According to PBEsol, Si₅C₃Ge₂ (I-4m2, #119) (+1.5% equibiaxial strain in (001)) has an electronic density of states near the Fermi level (within about 0.2 eV) of 0.198 states/eV per atom, an E_strain of 3.599 meV atom⁻¹ and a mean in-plane stress σ_∥ (positive = tensile) of 2.349 GPa.

At the PBEsol level, Zn₃Cu₃Si₂ (Pmmm, #47) (under 8 GPa pressure) (remark: doubtful: the k-mesh, or the interpolation on it, may be too coarse) shows an electronic density of states near the Fermi level (within about 0.2 eV) of 0.287 states/eV per atom.

At the PBEsol level, B₃AlP₃Sb (Amm2, #38) shows an electronic density of states near the Fermi level (within about 0.2 eV) of 0.167 states/eV per atom.

According to PBEsol, a freestanding sheet of VGe₂As (strained -0.5% along both in-plane axes) has an electronic density of states near the Fermi level (within about 0.2 eV) of 0.393 states/eV per atom, an E_strain of 0.351 meV atom⁻¹ and an average in-plane stress σ_2D (+ tensile, − compressive) of -0.298 N/m.

At the SCAN level, YTe (P-6m2, #187) shows an electronic density of states near the Fermi level (within about 0.2 eV) of 1.298 states/eV per atom and an average v_F of 2.820 10⁵ m/s.

According to PBEsol, HgBa₂CoO₄ (P4/mmm, #123) (uniaxial strain ∥ [100]: +1.5%) has an electronic density of states near the Fermi level (within about 0.2 eV) of 0.361 states/eV per atom, a spin polarization P close to the Fermi level of -53.71 %, a largest single-site spin moment (m_max) of 1.629 μB, an E_strain of 1.137 meV atom⁻¹ and a uniaxial stress (+ tensile, − compressive) of 1.513 GPa.

At the r2SCAN level, TiTaAlC (P-3m1, #164) (+3% biaxial (0001) strain at constant perpendicular cell length) shows an electronic density of states near the Fermi level (within about 0.2 eV) of 0.289 states/eV per atom.

At the PBE level, MgLa₂Ni₂ (P4/mbm, #127) (+2% biaxial (001) strain at constant perpendicular cell length) (remark: doubtful) shows an electronic density of states near the Fermi level (within about 0.2 eV) of 0.807 states/eV per atom.

At the r2SCAN level, B2 CoGa (Pm-3m, #221) shows an electronic density of states near the Fermi level (within about 0.2 eV) of 0.520 states/eV per atom, an average v_F of 4.292 10⁵ m/s, a spin polarization P close to the Fermi level of 45.35 % and a largest single-site spin moment (m_max) of 0.469 μB.

At the WC level, Cu3Au-type TiZn₃ shows an electronic density of states near the Fermi level (within about 0.2 eV) of 0.755 states/eV per atom and an average v_F of 3.669 10⁵ m/s.

According to r2SCAN, AuAg₂PdIn (R3m, #160) (-2.4% equibiaxial strain in (0001)) has an electronic density of states near the Fermi level (within about 0.2 eV) of 0.286 states/eV per atom, an E_strain of 6.836 meV atom⁻¹ and a mean in-plane stress σ_∥ (positive = tensile) of -2.994 GPa.

According to PBE, Fe₃Pt₂Ni₃ (P4mm, #99) has an electronic density of states near the Fermi level (within about 0.2 eV) of 0.849 states/eV per atom, a spin polarization P close to the Fermi level of -53.32 % and a largest single-site spin moment (m_max) of 2.930 μB.

At the PBE level, hcp Zn shows an electronic density of states near the Fermi level (within about 0.2 eV) of 0.197 states/eV per atom, an orientationally averaged unscreened plasma frequency of 9.065 eV, an ω_p (basal plane) of 8.712 eV, a Drude plasma frequency for light polarized along c of 9.733 eV, an orientation-averaged ρλ product of 9.410 10⁻¹⁶ Ω m² and an in-plane ρλ product of 9.842 10⁻¹⁶ Ω m². Measurements on it find a plasma energy of 10 eV.

At the r2SCAN level, hcp Ni shows an electronic density of states near the Fermi level (within about 0.2 eV) of 1.593 states/eV per atom, a spin polarization P close to the Fermi level of -82.16 %, a largest single-site spin moment (m_max) of 0.828 μB and a ΔE vs. FCC of 46.38 meV atom⁻¹. As measured, Ni (Fm-3m) has an ordered moment of 0.62 μB (for Ni, neutron scattering).

At the PBEsol level, Ti₄HfCN₄ (R3m, #160) (-1.5% equibiaxial strain in (0001)) shows an electronic density of states near the Fermi level (within about 0.2 eV) of 0.348 states/eV per atom, an E_strain of 7.688 meV atom⁻¹ and a mean in-plane stress σ_∥ (positive = tensile) of -8.428 GPa.

According to LDA, AgGaSeTe (Cm, #8) (same cell size and shape as InGaSeTe) has an electronic density of states near the Fermi level (within about 0.2 eV) of 0.558 states/eV per atom and an average v_F of 4.691 10⁵ m/s.

According to PBE, SnGe (F-43m) (+2.25% shear strain between [110] and [001]) has an electronic density of states near the Fermi level (within about 0.2 eV) of 0.058 states/eV per atom, an E_strain of 1.463 meV atom⁻¹ and a shear stress σ_s of 0.731 GPa.

At the LDA level, WCo3 (Pm-3m) shows an electronic density of states near the Fermi level (within about 0.2 eV) of 0.914 states/eV per atom, an average v_F of 2.197 10⁵ m/s and a largest single-site spin moment (m_max) of 0.000 μB.

At the PBEsol level, Sn₂GePb (I2₁2₁2₁, #24) shows an electronic density of states near the Fermi level (within about 0.2 eV) of 0.136 states/eV per atom.

According to PBEsol, CrCdTe₂ (R3m, #160) (same cell size and shape as CrMnTe₂) has an electronic density of states near the Fermi level (within about 0.2 eV) of 0.481 states/eV per atom, an average v_F of 3.568 10⁵ m/s, a spin polarization P close to the Fermi level of 100 % and a largest single-site spin moment (m_max) of 3.529 μB.

According to PBE, SnPbGe2 (P-4m2) (remark: doubtful) has an electronic density of states near the Fermi level (within about 0.2 eV) of 0.132 states/eV per atom.

According to rev-vdW-DF2, ordered W₀.₅Mo₀.₅Si₂ (C2/m, #12) (uniaxial strain ∥ [100]: +2%) (remark: doubtful: the average over energy may be far from the value at the Fermi level itself, and can even change the other way) has an electronic density of states near the Fermi level (within about 0.2 eV) of 0.101 states/eV per atom.

At the r2SCAN level, SnNbH4 (R-3m) shows an electronic density of states near the Fermi level (within about 0.2 eV) of 0.401 states/eV per atom.

According to PBE+D3(BJ), KAlTe₂ (Amm2, #38) has an electronic density of states near the Fermi level (within about 0.2 eV) of 0.427 states/eV per atom and an average v_F of 5.964 10⁵ m/s.